## molybdenum(VI) oxide-II, -1.5% biaxial strain in the (001) plane
HSE06 results
calculated smallest direct gap: 3.874 eV
median energy of the optical transitions: 7.098 eV
expt.: MoO3 (orthorhombic alpha-MoO3, Pnma): smallest direct gap = 3.2 eV (nanostructure, diffuse reflectance spectroscopy)

## C7H5P [Pc, no. 7], +1% uniaxial strain along [010], other dimensions held
LDA results
remark: doubtful: the cell may not be fully relaxed
calculated smallest direct gap: 3.267 eV